{"formula": "cubic cadmium sulfide", "sg": "F-43m", "case": "+2% uniaxial strain along [001]", "xc": "PBEsol", "atomic volume [Å³/atom]": 24.9, "experiment": "unstrained CdS (F-43m): volume 24.81 Å³/atom (diffraction)"}